DFT results

At the DFT-HSE06 level, the Cu-Al compound CuAl (P42/mmc, tetragonal) shows a theoretical band gap of 0.00 eV. Experimentally, CuAl (body-centered orthorhombic) has a band gap of 0 eV (metallic, no gap).
According to DFT-HSE06, Ta4N2PAs (P-6m2, hexagonal) has a theoretical band gap of 0.00 eV.
At the DFT-HSE06 level, BaZnGa2Al (I-4m2) (+1% uniaxial strain along [001]) shows a theoretical band gap of 0.00 eV.
According to DFT-PBEsol, CsAuF6 (cesium hexafluoroaurate) (R-3m, rhombohedral) (+1% biaxial strain in (0001), no Poisson relaxation) has a theoretical band gap of 2.42 eV.
At the r2SCAN+D3(BJ)-ATM level, SrAs2O6 (C2/m, monoclinic) shows a theoretical band gap of 2.94 eV.
At the optPBE-vdW level, Zr2PSe2 (C2/m, monoclinic) shows a theoretical band gap of 0.00 eV.
At the HSEsol level, YAg2Zn2 (I4/mmm) (+2.4% biaxial strain in the (110) plane, other dimensions held) shows a theoretical band gap of 0.00 eV.
At the SCAN0 level, KAgSnF6 (potassium silver tin fluoride) (P312, trigonal) shows a theoretical band gap of 5.45 eV.
At the DFT (LDA) level, hexagonal zinc telluride (P63mc, hexagonal) (+1.5% strain applied along the [11-20] axis) shows a theoretical band gap of 1.31 eV. Experiment gives ZnTe (P63mc) a band gap of 2.3 eV (nanostructure, micro-photoluminescence of single nanowires at room temperature).
At the DFT-HSE06 level, Ba2ScZrO6 (barium scandium zirconium oxide) (C2/m, monoclinic) (with the lattice vectors of Ba2YZrO6) shows a theoretical band gap of 0.00 eV.
According to HSEsol, MgLaMn2Al (I-4m2) (remark: doubtful: it relaxed to a cell whose proportions differ from the given one's by over 8%) has a theoretical band gap of 0.00 eV.
At the PBEsol+D3(BJ) level, Sr2SnO4 (strontium orthostannate) (Cmce, orthorhombic) ((100) biaxial strain, ε = -1%) shows a theoretical band gap of 3.12 eV. Experiment gives unstrained Sr2SnO4 (Cmce) an optical gap of 4.6 eV (roughly, at an unstated temperature, by optical absorption).
At the BLYP level, Sc3CoIn2 (P4/mmm) shows a theoretical band gap of 0.00 eV.
According to HSEsol, 2H-TaS2 (P63/mmc) (+1.5% biaxial strain in the (0001) plane) has a theoretical band gap of 0.00 eV.
According to SOGGA, CaVO2H (P4/mmm) (remark: not the ground state; doubtful) has a theoretical band gap of 0.00 eV.
At the optB86b-vdW level, the W-Cu-Zn compound W2Cu3Zn (P4/mmm, tetragonal) (with the lattice vectors of W2Ir3Zn) shows a theoretical band gap of 0.00 eV.